- Mg₂Pb₂TeSSe₂ (space group P1̄): DFT-r2SCAN computed VBM–CBM gap 1.22 eV
- BaYIn2 (space group P4/mmm), (110) surface, 11.0 Å film: DFT-HSE06 computed VBM–CBM gap 0.00 eV
- (101̄0)-oriented Pd₃Ni₃Ge₂Si surface (space group P6̄2m), 10.7 Å thick: DFT-PBEsol computed VBM–CBM gap 0.00 eV
- MnFe₂Ga intermetallic (space group Immm): HISS computed VBM–CBM gap 0.00 eV
- Mg₅ZnGa₆ intermetallic (space group Immm): HISS computed VBM–CBM gap 0.00 eV
- ordered Ga₀.₆Al₀.₄P (space group Imm2): DFT (LDA) computed VBM–CBM gap 1.48 eV
- BaSrBi2Cu2S6 (space group Amm2): DFT (LDA) computed VBM–CBM gap 1.46 eV
- InAl₄AsSb₃P (space group Cm): r²SCANh computed VBM–CBM gap 1.65 eV
- CaBiO₂I (space group Cmcm): r²SCAN50 computed VBM–CBM gap 6.33 eV
- bismuth(III) sulfide (space group R3̄c): DFT (LDA) computed VBM–CBM gap 0.77 eV; vs experiment: Bi2S3 (Pnma): optical gap = 1.26 eV (at room temperature, by diffuse reflectance, on a powder)
- (110)-oriented K₅HBr₄ surface (space group I4/mmm), 13.0 Å thick: DFT-r2SCAN computed VBM–CBM gap 3.67 eV
- IrRhPd intermetallic (space group P3̄m1), (101̄0) facet, 7.0 Å thick: HSE03 computed VBM–CBM gap 0.00 eV
- FeAu₄ intermetallic (space group I4/mmm), (101) facet, 8.4 Å thick: DFT-HSE06 computed VBM–CBM gap 0.00 eV
- In5GaAsPSb4 (space group Cm): rVV10 computed VBM–CBM gap 0.00 eV
- Li₃PS₂O₂ (space group Fmm2): PBEsol+D3(BJ) computed VBM–CBM gap 3.16 eV
- PtZnIn intermetallic (space group F4̄3m): DFT-HSE06 computed VBM–CBM gap 0.00 eV